Crystal	Space group	Case	measured	Theory	Calculated widest band gap in the vicinity of the Fermi level [eV]	Calculated E_LUMO − E_HOMO [eV]
ilmenite-type ZnSnO3	R-3	Ca_Zn, 1 in 8	undoped ZnSnO3 (R-3): band gap 3.7 eV (powder, optical absorption)	HSE06	3.542	3.542
Cd3ZnS2Se2	Cmm2	-	-	r²SCAN+D4	1.394	1.394